Computed values

1. wurtzite BP in P63mc, (10-10) surface, 16.5 Å film: r2SCAN+D4 VBM depth below vacuum 5.05 eV
2. Ir$_{5}$WV$_{4}$ in P4/mmm, (110) face, t$_{film}$ = 7.7 Å: r2SCAN meta-GGA E$_{surf}$ 3.38 J/m2
3. MnPt4Fe2Co3 in P2/m: DFT-LDA density of states within about 0.4 eV of the Fermi energy 1.344 states/eV per atom, spin polarization near E$_{F}$ -28.56 %, largest on-site spin moment 3.048 μ_B
4. Ba4LaSn3O12 in Im-3m, neutral Ar interstitial, 40-atom cell, from the pure elements: r2SCAN meta-GGA (remark: doubtful: it includes the strain energy of another functional's geometry) E$_{f}$ 5.29 eV
5. NiRuW$_{2}$ in I4/mmm, (100) face, t$_{film}$ = 5.7 Å: r2SCAN meta-GGA mean NN distance 2.616 Å, film thickness measured between the outermost atomic centers 3.694 Å, minimum distance between any two atoms 2.589 Å
6. BiInRh in F-43m: DFT (PBEsol) B$_{0}$ 101 GPa
7. ordered Mg$_{0.125}$Cd$_{0.875}$Te in I-42m, vanadium-on-Cd substitution (site 3 of 3), 1/14 substitution: DFT (PBEsol) (remark: doubtful) computed largest eigenvalue gap in the neighborhood of the Fermi level 0.390 eV
8. AgPdZr in P6$_{3}$/mmc, (10-10) face, t$_{film}$ = 12.3 Å: HSE12s density of states within about 0.2 eV of the Fermi energy 0.645 states/eV per atom
9. SnClI in Pnma, Se-on-Cl substitution, 1/8 substitution: HSE06 hybrid DFT computed largest eigenvalue gap in the neighborhood of the Fermi level 2.293 eV, computed HOMO-LUMO energy gap ΔE$_{HL}$ 0.000 eV, total spin magnetic moment of the cell 0.994 μ_B, largest on-site spin moment 0.238 μ_B
10. Mn$_{3}$Sb$_{2}$ in R-3m, (10-11) face, t$_{film}$ = 9.0 Å: DFT (PBEsol) (remark: doubtful: the cells may be in different spin or electronic states, so their differences needn't come from the stated change) WF 4.41 eV
11. FeMnLa$_{3}$Sb$_{3}$O$_{14}$ in R-3m: PBEsol+DMFT largest paramagnetic-state d-shell local moment at long times 4.835 μ_B, largest instantaneous d-shell magnetic moment 4.851 μ_B
12. LaYAl2 in P4/mmm, Cd substituting for Al, 1 in 16: r2SCAN+SOC energy of substitution 0.03 eV
13. Ag2CrO2, (10-10) film, about 10 Å thick, with Cu for the outermost Ag: HSE06 hybrid DFT density of states within about 0.2 eV of the Fermi energy 0.128 states/eV per atom, spin polarization near E$_{F}$ 65.99 %, largest on-site spin moment 2.562 μ_B
14. Ti$_{3}$La$_{4}$LiO$_{12}$ in P-1, neutral La antisite on the Ti site (site 2 of 3), supercell of 40 atoms: r2SCAN meta-GGA average outward movement of the atoms coordinating the defect site 0.297 Å, maximum host-atom displacement 0.352 Å
15. Ni$_{2}$PtCo$_{2}$, (001) film, ~8 Å thick ({110} of the parent tetragonal lattice): DFT-LDA net magnetization 1.06 μB per atom
16. HgK$_{2}$Te$_{2}$ in C2/m, (110) face, t$_{film}$ = 14.6 Å: HSE06 hybrid DFT VBM depth below vacuum 3.87 eV
17. Sc$_{2}$SbSe in Pnma, (100) face, t$_{film}$ = 10.2 Å: HSE06 hybrid DFT (remark: doubtful: it includes the strain energy of another functional's geometry) E$_{surf}$ 1.21 J/m2
18. V$_{2}$Nb$_{3}$TaC$_{3}$ in P3m1, neutral vanadium vacancy (site 1 of 2), 36-atom cell, chemical potentials of the pure elements: r2SCAN meta-GGA E$_{f}$ 4.41 eV
19. Hg$_{3}$Tl$_{2}$Se$_{4}$ in C2/c, P-on-Se substitution (site 1 of 2), 1/16 substitution: DFT (PBEsol) computed largest eigenvalue gap in the neighborhood of the Fermi level 0.672 eV, computed HOMO-LUMO energy gap ΔE$_{HL}$ 0.000 eV; vs experiment: undoped Hg3Tl2Se4 (C2/c): optical gap = 1.57 eV (at an unstated temperature)
20. ZnCu$_{6}$Pt$_{5}$ in Immm, neutral Pt vacancy (site 2 of 3), supercell of 36 atoms: SOGGA (remark: doubtful: the average over energy may be far from the value at the Fermi level itself, and can even change the other way) density of states within about 0.4 eV of the Fermi energy 0.645 states/eV per atom
21. C15 Cr$_{2}$Ta, Mn-on-Cr substitution, 1/16 substitution: r2SCAN meta-GGA density of states within about 0.4 eV of the Fermi energy 1.021 states/eV per atom
22. Al$_{2}$BeSiN$_{4}$ in I-42m, Pb-on-Al substitution, 1/16 substitution: OFR2 (remark: doubtful: it includes the strain energy of another functional's geometry) energy of substitution 7.25 eV
23. GaCuSr$_{2}$ in R3m, (11-20) face, t$_{film}$ = 4.3 Å: DFT (PBEsol) density of states within about 0.2 eV of the Fermi energy 0.997 states/eV per atom
24. In2Al2P3As in P3m1, neutral Al vacancy (next to 1 As and 3 P), 32-atom cell: DFT (PBEsol) (remark: doubtful: the moment doesn't fit the electron count, so bands are partly filled on this k-mesh) total spin magnetic moment of the cell 1.52 μ_B, largest on-site spin moment 0.211 μ_B
25. D022 tantalum trialuminide, Ir-on-Ta substitution, 1/9 substitution: r2SCAN+D3(BJ)-ATM energy of substitution 0.18 eV
26. NiPt$_{4}$Fe$_{4}$ in I4/mmm, (100) face, t$_{film}$ = 4.0 Å: r2SCAN meta-GGA density of states within about 0.2 eV of the Fermi energy 0.757 states/eV per atom, largest on-site spin moment 3.244 μ_B
27. NiPtFe in C2: HSE03 density of states within about 0.2 eV of the Fermi energy 0.322 states/eV per atom, spin polarization near E$_{F}$ -25.32 %, largest on-site spin moment 3.505 μ_B
28. Na2ZrTeO6 in R-3, (11-20) surface, 11.1 Å film: HSE06 hybrid DFT computed smallest direct gap 4.076 eV
29. ScHf2NbCo8 in R3m: HSE06 hybrid DFT density of states within about 0.4 eV of the Fermi energy 0.804 states/eV per atom
30. silver bismuth tungstate in C2/m, neutral H interstitial, supercell of 24 atoms: DFT (PBEsol) total spin magnetic moment of the cell 1 μ_B
31. Rh$_{3}$ZrY$_{2}$ in P-3m1: OFR2 density of states within about 0.4 eV of the Fermi energy 0.618 states/eV per atom
32. Al$_{5}$Ni$_{2}$Ta in I4/mmm, (100) face, t$_{film}$ = 9.8 Å: DFT-LDA (remark: doubtful: it includes the strain energy of another functional's geometry) E$_{surf}$ 2.09 J/m2